Computed values

r2SCAN meta-GGA gives Sc2N (R-3m) a formation energy of -1.42 eV/atom. r²SCANh predicts that Cd2Zn2PS2Br (P2221) has a formation energy of -0.72 eV/atom. r2SCAN meta-GGA predicts that Ba8Ta14WTcO48 (#5) has a formation energy of -3.15 eV/atom. r2SCAN meta-GGA predicts that YFe3GaB (#191) has a formation energy of -0.28 eV/atom. r2SCAN meta-GGA gives Lu6PdGe2Si8 (#25) a formation energy of -0.68 eV/atom. HSE06 hybrid DFT predicts that Ba6Ca2HgSe3O18 (#71) has a formation energy of -1.97 eV/atom. Measurements on CdSe2O5 (phase not stated) find a formation enthalpy of -1.0727 eV/atom (298 K). r²SCAN+rVV10 predicts that CdSe2O5 (Pbcn) has a formation energy of -1.01 eV/atom. r2SCAN meta-GGA gives HfCoGe (Pnma) a formation energy of -0.63 eV/atom. r²SCAN+rVV10 gives LiMg2InO4 (Cmmm) a formation energy of -2.47 eV/atom. r2SCAN meta-GGA predicts that Gd3As5O12 (#217) has a formation energy of -2.26 eV/atom. r2SCAN meta-GGA gives La3YMg2Te2Se6 (#14) a formation energy of -1.90 eV/atom. r2SCAN meta-GGA predicts that NaCuTiO3 (#12) has a formation energy of -2.25 eV/atom. r2SCAN meta-GGA gives CsPtGa4Sn2 (P4/mmm) a formation energy of -0.32 eV/atom. r2SCAN meta-GGA gives AlB11C3N10 (#39) a formation energy of -1.02 eV/atom. r²SCAN+rVV10 gives Pt4Ge3Te5 (#1) (NSP calculation) a formation energy of -0.41 eV/atom. r2SCAN meta-GGA predicts that TiNbGaGe3 (#5) has a formation energy of -0.37 eV/atom. r²SCAN+D4 predicts that W7Sb8Se14 (#143) has a formation energy of -0.39 eV/atom. r2SCAN meta-GGA predicts that MnFeCr10N12 (#99) has a formation energy of -0.74 eV/atom. As measured, InP (F-43m) has a formation enthalpy of -88.7 kJ/mol (298 K). r²SCAN+rVV10 predicts that wurtzite indium monophosphide has a formation energy of -0.34 eV/atom. r2SCAN meta-GGA predicts that LaPd5Si (#123) has a formation energy of -0.75 eV/atom. r2SCAN meta-GGA predicts that LaPd4B (#62) has a formation energy of -0.68 eV/atom. r2SCAN meta-GGA predicts that YRu2Si2 (#129) has a formation energy of -0.83 eV/atom. r2SCAN meta-GGA gives CsLiWO4 (Cc) a formation energy of -2.42 eV/atom. HSE06 hybrid DFT predicts that Zn2AuInSe4 (I-42m) has a formation energy of -0.62 eV/atom. In the lab, Cu2ZnSnSe4 (I-4) shows a formation enthalpy of -392 kJ/mol (calorimetry of direct synthesis from the elements). r2SCAN meta-GGA predicts that kesterite-type copper zinc tin selenide has a formation energy of -0.47 eV/atom. r2SCAN meta-GGA predicts that Ir4SnSb3 (#59) has a formation energy of -0.25 eV/atom. HSE06 hybrid DFT predicts that RbSnBr3 (Pnma) has a formation energy of -1.27 eV/atom. r2SCAN meta-GGA predicts that BaCa2B12O21 (#6) has a formation energy of -2.79 eV/atom. r²SCAN+rVV10 predicts that Ag2Ta4O11 (#167) has a formation energy of -2.64 eV/atom. r²SCAN+U gives LaBi11W4Te4O42 (P1) a formation energy of -1.71 eV/atom. r²SCAN+rVV10 gives MoTeSe (#187) a formation energy of -0.50 eV/atom. r2SCAN meta-GGA gives CuAlSiSe4 (#82) a formation energy of -0.65 eV/atom.